DFT results

## α-titanium(III) oxide
DFT (PBE) results
density: 4.530 g/cm³
mean distance to the nearest neighbour: 2.022 Å
lattice constant a: 5.103 Å
lattice constant c: 14.02 Å
shortest distance from Ti to another atom: 2.022 Å
observed: density = 4.486 g/cm³ (298 K), a = 5.149, c = 13.642 Å (corundum, 298 K)

## K2NiF4-type Ba2ZrO4
optB88-vdW results
calculated smallest direct gap: 3.276 eV

## KInSe2 (#122)
DFT (PBEsol) results
density: 4.078 g/cm³
mean distance to the nearest neighbour: 2.746 Å
lattice constant a: 7.506 Å
lattice constant c: 9.016 Å
mean distance from the K site to its 4 nearest neighbours: 3.236 Å

## Li2Pd3SN8 (#166)
DFT (PBE) results
density of states within about 0.4 eV of the Fermi level: 0.589 states/eV per atom

## CuInSSe (Pmm2)
DFT (r2SCAN) results
volume: 22.9 Å³/atom

## CaMnSe3 (I4/m)
DFT (PBE) results
remark: not the ground state
formation energy: -0.90 eV/atom

## ZrPtSi (#62)
revPBE results
calculated band gap: 0.00 eV

## K2Ca2AsBi (P4mm), on the lattice of K2Ca2AsSb
DFT (LDA) results
bulk modulus: 24 GPa

## perite (PbBiO2Cl)
DFT (PBEsol) results
calculated smallest direct gap: 1.948 eV
observed: optical gap = 2.45 eV (at an unstated temperature, by diffuse reflectance, on a powder)

## TiNb3O8 (#71), under an applied pressure of 4 GPa
revPBE results
calculated band gap: 0.00 eV

## AlB3N4 (P-6m2), at 4 GPa
r2SCAN+D3(BJ) results
lattice constant a: 2.684 Å
lattice constant c: 12.48 Å
density: 2.461 g/cm³
mean distance to the nearest neighbour: 1.550 Å
shortest distance from B to its first shell of neighbours: 1.550 Å
longest distance from B to its first shell of neighbours: 1.550 Å

## SrAl4 (#139)
WC results
density of states within about 0.2 eV of the Fermi level: 0.253 states/eV per atom

## LuPrSn6 (#123), biaxially strained by +1.6% in the (001) plane
SevenNet-0 (machine-learned potential) results
volume: 26.9 Å³/atom

## FeRuP (#38)
RPBE results
net magnetic moment: 0.78 μB/atom

## MoB2 (molybdenum diboride) (#194)
SevenNet-0 (machine-learned potential) results
formation energy: -0.52 eV/atom
observed: MoB2 (phase not stated): formation enthalpy = -23 kcal/mol, or -0.332 eV/atom (298 K)

## RhO2, sheet, -1% biaxial strain in its plane
DFT (PBEsol) results
calculated band gap: 0.00 eV

## CsCl-type VMn, biaxially strained by -3% in the (001) plane
DFT (PBEsol) results
calculated band gap: 0.00 eV

## Ca3Hf3Cd2C2 (#115), biaxially strained by -3% in the (001) plane
CHGNet 0.3.0 (machine-learned potential) results
energy relative to the unstrained cell: 20.91 meV/atom
mean in-plane stress, positive in tension: -5.225 GPa

## CdZnTe2 (P3m1), -2.4% biaxial strain in the (0001) plane
GW (G₀W₀@PBEsol) results
calculated smallest direct gap: 1.277 eV

## Mg2GeZn2O5 (R3m)
PW91 results
mean electron effective mass: 0.27 m_e

## cubic SrRuO3 (Pm-3m), at 5 GPa
DFT (PBE) results
net magnetic moment: 0.33 μB/atom
observed: SrRuO3 (GdFeO3-type orthorhombic perovskite, Pnma) at ambient pressure: saturation moment per atom = 0.32 μB (approximate)

## MgMnZnN3 (#9), biaxially strained by -2.4% in the (100) plane
DFT (PBE) results
density of states within about 0.4 eV of the Fermi level: 0.233 states/eV per atom
spin polarisation near the Fermi level: 7.01 %
largest spin moment on one atom: 1.467 μB
energy relative to the unstrained cell: 10.81 meV/atom
mean in-plane stress, positive in tension: -5.667 GPa

## rock-salt PbSe (Fm-3m)
DFT (LDA) results
remark: doubtful: the gap is so narrow that the bands may be crossed or inverted
calculated smallest direct gap: 0.057 eV
observed: smallest direct gap = 0.29 eV (rocksalt, 300 K, direct)

## ScBa2Cu3O7 (Pmmm)
DFT (PBEsol) results
formation energy: -1.85 eV/atom